Calculated properties

Calculations on a 2D sheet of VReSeS₃ with HSE06 yield a calculated E_gap of 1.58 eV.
Calculations on NbW2Mo3 [Amm2] with PBE yield a calculated E_gap of 0.00 eV.
Calculations on LuNi₂B₂C (lutetium nickel borocarbide) [I4/mmm] with MS2 yield a calculated E_gap of 0.00 eV. In experiments on LuNi2B2C (I4/mmm), the band gap is 0 eV (a metal, no gap).
Calculations on Sn₃ZnO₄ [Pmm2] with HSEsol yield a calculated E_gap of 0.93 eV.